Simulation summary

r2SCAN-L run on RuSe2 (space group Pa-3) finished: computed band gap = 0.39 eV; vs experimental value: band gap 0.9 eV
mTASK run on Y3Sc2Al3O12 (space group Ia-3d), on the r2SCAN structure finished: computed band gap = 6.64 eV; vs experimental value: band gap 6.0 eV (garnet, 298 K)
rVV10 run on delta′-LiAl3 finished: isotropic shear modulus = 43.5 GPa, isotropic Young's modulus = 106 GPa, isotropic Poisson's ratio = 0.222, elastic constant C11 = 131 GPa, elastic constant C12 = 30.0 GPa, elastic constant C13 = 30.0 GPa
AM05 run on perovskite potassium magnesium fluoride (space group Pm-3m) finished: bulk modulus = 67 GPa; vs experimental value: bulk modulus 75 GPa (cubic perovskite, adiabatic)
revTPSS run on delafossite silver indium oxide (space group R-3m) finished: lattice constant a = 3.288 Å, lattice constant c = 19.009 Å; vs experimental value: a = 3.277, c = 18.887 Å (3-layer polytype, powder XRD)
PBE0 run on Re4Si7 (space group Cm) finished: lattice constant a = 23.090 Å, lattice constant b = 3.125 Å, lattice constant c = 8.272 Å, cell angle β = 92.83 degrees
r2SCAN meta-GGA run on Eu2O2(SO4) (space group C2/c) finished: lattice constant a = 13.846 Å, lattice constant b = 4.181 Å, lattice constant c = 8.109 Å, cell angle β = 107.41 degrees
DFT (PBEsol) run on A15 vanadium-gallium finished: longitudinal speed of sound = 5.50 km/s, transverse speed of sound = 1.68 km/s, Debye temperature = 242 K; vs experimental value: Debye temperature 310 K (0 K, calorimetric, argon-quenched from 1250 °C)